First-principles data

1. Hf₂Al₃ (Fdd2): r2SCAN average volume per atom 17.9 Å^3/atom
2. TeSe₆Cl₂ (C2/c): r2SCAN+rVV10 average volume per atom 35.2 Å^3/atom
3. MgAl₂O₄ spinel (Fd3̄m): r2SCAN average volume per atom 9.4 Å^3/atom [measured: volume = 9.45 Å³/atom (diffraction)]
4. Rh₂ZrGa (I4/mmm): r2SCAN average volume per atom 15.5 Å^3/atom
5. YCoC (P4₂/mmc): r2SCAN+rVV10 average volume per atom 15.2 Å^3/atom
6. KInSb (P6₃/mmc), NSP calculation: r2SCAN+rVV10 average volume per atom 36.0 Å^3/atom
7. TiP₂ (Pnma): r2SCAN average volume per atom 14.2 Å^3/atom
8. LiIn(IO₃)₄ (P1̄): r2SCAN+rVV10 average volume per atom 14.8 Å^3/atom